| formula | space group | case | method | remark | result | measured |
|---|---|---|---|---|---|---|
| shorted Hf0.5Zr0.5O2-based FeCAP (Pca21 phase, (001) orientation) with CoSi2(001) electrodes terminated by silicon | - | ordered alloy slab spanning 6 cation planes, fluorite-phase CoSi2 constrained to the film's in-plane lattice, one domain, abrupt interfaces, polarization defined against cubic fluorite | LDA on r²SCAN+rVV10 geometries | the same calculation in HSE06 missed its lab check; the electrode is strained by up to 5.1%; the film is so thin that its interfaces distort its middle | electron barrier (interface that the polarization points away from) 1.23 eV; electron barrier (interface that the polarization points toward) 1.18 eV; hole barrier (interface that the polarization points away from) 2.81 eV; hole barrier (interface that the polarization points toward) 2.86 eV | - |
| Si46N32C26H28 model of a-SiCN:H at 21 at% H | - | one Xe atom, at the limiting constriction of one cell, ringed by 10 Si, 5 C and 5 N atoms, centre 1.66 Å from the nearest atom of the unperturbed matrix, nearest contact Xe–H at 2.37 Å | r²SCAN+rVV10 | not checked against measurements; the glass is a bond-switching model; counted from a lower form of the glass | barrier to permeation (highest point of the easiest path through the glass, relative to the free gas) 3.91 eV; barrier to diffusion (highest point of the easiest path through the glass, relative to the lowest site) 4.28 eV; zero-point correction to the barrier to permeation 0.02 eV | - |
| bimolecular oxidative-addition reaction between Pt(CH3)2(g) and HI(g) producing PtH(CH3)2I(g) | - | - | CCSD(T)//ωB97X-D3(BJ) | the same calculation in ωB97M-V missed its lab check on transition metals' reaction enthalpies | reaction enthalpy at 298 K -135.5 kJ/mol | - |
| clean Mo(110) surface | - | reaction MoCp2H2 → MoH(C5H5)2* + H* (MoCp2H2 = bis(cyclopentadienyl)dihydridomolybdenum) at a full inhibitor layer of acetic acid (bound by AcOH → C2H3O* + O* + ½ H2; 3.9 per nm²), less one molecule per cell,, A = 1.54 nm², P = 10 Pa | transition-state theory on optB88-vdW//r²SCAN+rVV10 | not checked against measurements; a higher saddle may lie on the way; an unconfirmed saddle; assumes that the H is carried off; the inhibitors move aside, over an unknown barrier; with estimated vibrations | log10 of the net rate per site in s⁻¹, ignoring competing reactions (150 °C) 2.2; log10 of the net rate per site in s⁻¹, ignoring competing reactions (250 °C) 3.4; log10 of the net rate per site in s⁻¹, ignoring competing reactions (350 °C) 2.7 | - |
| polar o-phase (Pca21) Hf0.5Zr0.5O2 (010) film with 6 layers of metal ions and vacuum on both sides | - | P ∥ c, alternating Hf/Zr planes, 1 NH3(ads)/27 Å² on each face | r²SCAN+rVV10 | not checked against measurements | mean bond length of NH3 bound to 1 cation (at the surface) 2.30 Å; mean Bader charge of NH3 bound to 1 cation (at the surface) 0.07 e; mean bond length of O bound to 2 cations (at the surface) 2.01 Å; mean Bader charge of O bound to 2 cations (at the surface) -1.27 e; mean bond length of O bound to 4 cations (at the surface) 2.22 Å; mean Bader charge of O bound to 4 cations (at the surface) -1.36 e | - |
| gas-phase dissociative electron attachment e⁻ + PEt2 → PEt⁻ + C2H5 | - | - | ωB97M-V//ωB97X-D3(BJ) | not checked against measurements | thermochemical threshold energy at 0 K 2.07 eV | - |
| HfF4(100) surface | - | reaction Hf* + F* + HCOOH(g) → Hf(HCOO)* + HF(g) at a top Hf atom (originally bonded to 6 F), 1.52 nm² surface cell | rev-vdW-DF2//r²SCAN+rVV10 | not checked against measurements | reaction energy of the ligand's uptake -0.31 eV | - |
| Ta(CH3)2(NH3)Cl2* → Ta(CH3)2Cl2* + NH3* on the N-terminated ε-TaN(10-11) surface | - | - | rev-vdW-DF2 | this method puts whole depositions too far uphill | reaction energy (each species adsorbed separately) -0.84 eV | - |
| Co(0001) with 4.8×10¹⁴ F/cm² on its terrace | - | etch step *CoF + *F → CoF2(g) (the Co is an adatom, and takes F from the terrace), 0.84 nm² surface cell | r²SCAN+rVV10 | - | zero-point correction to the activation barrier (from the start of the path) -0.03 eV | - |
| clean C54-TiSi2(001) | - | surface Si atom (bonded to 2 Si and 3 Ti, and to C of the adsorbate; 0.3 Å above the adsorbate-free surface's top heavy atom) beside reacted GaEt3 (split into C4H10Ga (on Si and Ti) and C2H5 (on Si and Ti)), adsorbed at an areal density of 0.64/nm² | r²SCAN on r²SCAN+rVV10 geometries | the thin slab distorts; the surface is metastable, as it has a lower form; other products may be lower | Bader charge of Si (ground state) 0.21 e; Bader charge of Si (with the core hole, counting its charge) -0.62 e | - |
| Si at the Σ5 (210)[001] symmetric tilt grain boundary in bcc W | - | substituting for W 0.6 Å from the boundary plane, one solute atom per 0.90 nm² | r2SCAN | this method missed its lab check | segregation energy from a substitutional site in bulk W (negative if bound) -2.17 eV | - |
| Ti in place of one Sc atom in the top plane of the Sc-terminated ScSi(010) surface | - | axes c < a < b | RPBE on rescaled rev-vdW-DF2 geometries | the same calculation in rev-vdW-DF2 missed its lab check on pure metals | substitution energy (Ti taken from solid Ti, Sc returned to solid Sc) 0.72 eV; segregation energy (from the like site 4.8 Å deep, negative if this site is favored) 0.30 eV | - |
| clean TiN(100) | - | bis(cyclopentadienyl)ruthenium adsorbed on a full inhibitor layer of aniline (bound by aniline → C6H6N* + ½ H2; 4.5 per nm²), less one molecule per cell,, 1.78 nm² supercell | r²SCAN+rVV10 | - | shortest distance from the molecule's C to the surface's Ti 2.90 Å; height of the precursor's Ru above the undisturbed layer's top heavy atom -1.2 Å; net Bader charge of the adsorbed molecule 0.00 e | - |
| non-crystalline Si3N4 with 4.3 surface NH2 and 4.3 surface NH per square nanometer | - | reaction HCOOH → O2CH* + H* (by O-H scission, opening one of the surface's Si-N bonds), A = 1.16 nm², P = 10 Pa | transition-state theory on optB88-vdW//r²SCAN+rVV10 | r2SCAN+rVV10 missed its lab check on sticking probabilities; its edge-sharing tetrahedra may be unusually reactive; one patch of a glass that a learned potential made; the saddle may be that of another motion; the slab has a lower form; with estimated vibrations | log10 of the rate constant of the reaction from the adsorbed state in s⁻¹ (250 °C) 9.6 | - |
| gas-phase formation of Ta(OOH)F4 and HF from TaF5 and H2O2 by protonolysis | - | - | ωB97M-V//ωB97X-D3(BJ) | this method missed its lab check on transition metals' reaction enthalpies | reaction enthalpy at 298 K 16.0 kJ/mol; Gibbs energy of reaction at 100 °C and 1 bar 21.3 kJ/mol; Gibbs energy of reaction at 200 °C and 1 bar 22.6 kJ/mol; Gibbs energy of reaction at 300 °C and 1 bar 23.7 kJ/mol; Gibbs energy of reaction at 400 °C and 1 bar 24.6 kJ/mol | - |
| one Au adatom at the A step of Cu(111), the step with a square microfacet | - | - | transition-state theory on r²SCAN+rVV10 | this method missed its lab check on barriers; only a scale, as the barrier is under 3 kT | rate per path of hopping on the terrace (25 °C) 7.5e+10 s⁻¹; rate per path of hopping on the terrace (100 °C) 1.3e+11 s⁻¹; rate per path of hopping on the terrace (250 °C) 2.4e+11 s⁻¹; rate per path of hopping on the terrace (400 °C) 3.4e+11 s⁻¹ | - |
| intermetallic RuAl | Pm-3m, cubic | P = 8 GPa, hydrostatic and constant | PBEsol | - | lattice constant a 2.944 Å | RuAl (Pm-3m) at ambient pressure: a = 2.992 Å (diffraction) |
| Zn-Zr co-doped wurtzite AlN with 16.7% Zn and 16.7% Zr on the cation sites | - | (0001) epitaxial film, +1% biaxial strain, alloy modeled by one Al32Zn8Zr8N48 SQS | r²SCAN+rVV10 | - | mean Bader charge of Al 2.49 e; mean Bader charge of Zn 1.09 e; mean Bader charge of Zr 2.30 e; mean Bader charge of N -2.23 e | - |
| an isolated pair of neutral Br and Ru atoms | - | lowest electronic state found | scalar-relativistic r²SCAN | - | highest occupied orbital energy (1.3 Å apart) -4.63 eV; highest occupied orbital energy (1.4 Å apart) -4.64 eV; highest occupied orbital energy (1.5 Å apart) -5.08 eV; highest occupied orbital energy (1.6 Å apart) -4.97 eV; highest occupied orbital energy (1.8 Å apart) -4.80 eV; highest occupied orbital energy (2 Å apart) -4.73 eV | - |
| the reaction Ni(CH2CHCH2)Cp(g) + 2 SiH4(g) → NiSi2(s) + 4 C2H2(g) + 5 H2(g) | - | - | ωB97M(2) with measured sublimation enthalpies and rev-vdW-DF2's formation energy of the solid | the same calculation in ωB97M-V missed its lab check | reaction enthalpy at 298 K 7.15 eV | - |
| adsorbed CH3CHNCH3 on Ni/Si-terminated NiSi(111) | - | - | detailed balance with unit sticking on optB88-vdW//rev-vdW-DF2 | the same calculation in rev-vdW-DF2 missed its lab check on binding energies | log10 of the desorption rate constant in s⁻¹ (200 °C) -4.2; log10 of the desorption rate constant in s⁻¹ (300 °C) -0.3; log10 of the desorption rate constant in s⁻¹ (400 °C) 2.5 | - |
| short-circuited W(110)/Hf0.5Zr0.5O2(001)/W(110) capacitor with a polar Pca2_1 film | - | 8 cation planes thick, ordered alloy, bcc W strained to fit the film, abrupt single-domain model, polarization counted from cubic fluorite, with Ta in place of all the outermost cations and 1/2 O added for each outermost cation at its top interface, polarized toward the top interface | r²SCAN+rVV10 | not checked against measurements | out-of-plane zero-field polarization of the structure in the film's middle (counted from cubic fluorite) 52.7 μC/cm²; electric displacement field in the film's middle 51.8 μC/cm²; out-of-plane strain in the film's middle (relative to the bulk at the same in-plane lattice) 0.0 %; mean out-of-plane polar cation-anion offset in the bulk 0.29 Å | - |
| a-SiO2 (4.1 OH/nm²) | - | reaction O-[C4H12NSi]* + HfCpCl3 → O-Hf(C5H5)Cl2* + [C4H12NSi]Cl (HfCpCl3 = trichloro(cyclopentadienyl)hafnium) at a full inhibitor layer of bis(dimethylamino)dimethylsilane (bound by SiMe2(NMe2)2 + H* → SiC4H12N* + C2H7N; 2.1 per nm²), less one molecule per cell,, A = 1.45 nm², P = 10 Pa | transition-state theory on HSE06-D3(BJ)//r²SCAN+rVV10 | not checked against measurements; one patch of a glass that a learned potential made; the reference layer relaxed to a lower form; the slab has a lower form; with estimated vibrations | log10 of the net rate per site in s⁻¹, ignoring competing reactions (150 °C) -14.5; log10 of the net rate per site in s⁻¹, ignoring competing reactions (250 °C) -12.0; log10 of the net rate per site in s⁻¹, ignoring competing reactions (350 °C) -10.3 | - |
| gas-phase reaction BH3 → BH + H2 | - | - | PBE0-D3(BJ) | not checked against measurements | reaction enthalpy at 298 K 372.6 kJ/mol; reaction entropy at 298 K and 1 bar 114 J/(mol K) | - |